Simulation summary

Within vdW-DF3-opt2, indium(III) bromide (InBr3) (C2/m, #12) is found to have a cell volume per atom of 30.9 A^3/atom. Measurements on InBr3 (C2/m) find a volume of 30.33 Å³/atom (diffraction).

Pb2VO2(SeO3)2Cl (P2_1, #4) was studied in r2SCAN, where its b lattice parameter equals 5.299 Å, its cell length c equals 10.770 Å and its interaxial angle β equals 112.07 deg. Measurements on it find a = 8.333, b = 5.317, c = 10.71 Å (single crystal, 293 K, single-crystal X-ray diffraction, on the paper's own axes).